Calculated properties

Formula  Symmetry  Method  Remark  Result  observed
C15 Al₂Sc  -  vdW-DF3-opt2  -  unit-cell edge length a 7.543 Å  a = 7.579 Å (MgCu2 type)
AgTlTe₂  No. 119  BLYP  -  unit-cell edge length a 3.861 Å; unit-cell edge length c 18.434 Å  a = 3.92, c = 15.22 Å (298 K)
MgBr₂  No. 164  B3LYP  it relaxed far from the starting structure  unit-cell edge length a 3.918 Å; unit-cell edge length c 10.602 Å  a = 3.822, c = 6.269 Å (hexagonal)
Ga₄BaSe₇  No. 7  r2SCAN+D4  -  unit-cell edge length a 7.657 Å; unit-cell edge length b 6.535 Å; unit-cell edge length c 14.749 Å; β 121.05 deg  a = 7.625, b = 6.511, c = 14.702 Å (X-ray diffraction, on the paper's own axes)
Al₃U  No. 221  LDA  -  unit-cell edge length a 4.184 Å  a = 4.28 Å (L1_2 (AuCu3 type))
chalcopyrite CuTlSe₂  -  HSE06+D3  -  unit-cell edge length a 5.786 Å; unit-cell edge length c 11.718 Å  a = 5.844, c = 11.65 Å (chalcopyrite, L.T., 298 K)
NbInCa₂O₆  No. 14  r2SCAN+D3  -  unit-cell edge length a 5.493 Å; unit-cell edge length b 5.708 Å; unit-cell edge length c 9.627 Å; β 124.97 deg  -
beta-CdTeO₃  -  PBEsol  -  unit-cell edge length a 7.384 Å; unit-cell edge length b 14.447 Å; unit-cell edge length c 11.030 Å  a = 7.458, b = 14.522, c = 11.046 Å (293 K, diffraction, on the paper's own axes)